SevenNet-l3i5 (machine-learned potential) predicts that ZrTiCl6 (Fm-3m) (remark: not the ground state) has an atomic volume of 31 Å^3/atom. r²SCAN predicts that SnGe (I212121) has an atomic volume of 29 Å^3/atom. r²SCAN gives CsHgInI6 (P312, no. 149) an atomic volume of 50 Å^3/atom. PET-OMAD-S (machine-learned potential) gives YZn2Al3 (P6/mmm, no. 191) an atomic volume of 18 Å^3/atom. When EuAuGe (Imm2) is measured, the volume is 22.27 Å³/atom (diffraction). PET-OMat-S (machine-learned potential) predicts that EuAuGe (P-6m2, no. 187) (remark: doubtful: it relaxed to a cell whose proportions differ from the given one's by over 8%) has an atomic volume of 24 Å^3/atom. r²SCAN predicts that Ti2CuAg3 (P-6m2, no. 187) (-0.75% biaxial strain in the (11-20) plane) has an atomic volume of 16 Å^3/atom. HSE gives FePt2Pd (P4/mmm, no. 123) (remark: not the ground state) an atomic volume of 15 Å^3/atom. Experiment gives Ba3SnO (Pm-3m) a volume of 32.34 Å³/atom (diffraction). SevenNet-0 (machine-learned potential) predicts that cubic antiperovskite Ba3SnO has an atomic volume of 34 Å^3/atom. GGA-PBEsol predicts that SrAu4In (F-43m, no. 216) has an atomic volume of 21 Å^3/atom. r²SCAN predicts that BaPtSe6 (P-1, no. 2) has an atomic volume of 34 Å^3/atom. When MoN (P63mc) is measured, the volume is 10.01 Å³/atom (diffraction). MS-B86bl predicts that delta1-MoN has an atomic volume of 10 Å^3/atom. r²SCAN predicts that Cu2Pb3Se2Te3 (R3m, no. 160) has an atomic volume of 27 Å^3/atom. HISS predicts that BaSrRhGe (R3m) has an atomic volume of 35 Å^3/atom. PBEsol+U gives Ag2HgSiSTe3 (Cm, no. 8) an atomic volume of 28 Å^3/atom. PET-OMat-S (machine-learned potential) predicts that Hf2Mo (I4/mmm, no. 139) has an atomic volume of 20 Å^3/atom. MS2 gives Zr3Cd (Pm-3m) an atomic volume of 22 Å^3/atom. B3PW91 gives chalcopyrite MgSiAs2 (+3% biaxial strain in the (001) plane) an atomic volume of 24 Å^3/atom. r²SCAN predicts that CdMg4S4Se (I-4m2, no. 119) (-3% biaxial strain in the (110) plane) has an atomic volume of 23 Å^3/atom. r²SCAN gives InGa5P3As3 (P3m1) an atomic volume of 22 Å^3/atom. As measured, Li3N (P6/mmm) has a volume of 11.36 Å³/atom (diffraction). MS-PBEl gives Li3N (Pm-3m, no. 221) an atomic volume of 15 Å^3/atom. r²SCAN predicts that Nb2Ti2C3 (R3m, no. 160) has an atomic volume of 12 Å^3/atom. Experiment gives RuSn2 (I4/mcm) a volume of 19.37 Å³/atom (diffraction). GGA-PBEsol predicts that RuSn2 (I4/mcm, no. 140) has an atomic volume of 19 Å^3/atom. GGA-PBEsol predicts that AgRh2Si (P4/mmm) has an atomic volume of 14 Å^3/atom. HSE gives Pd7Ag (Fm-3m, no. 225) an atomic volume of 15 Å^3/atom.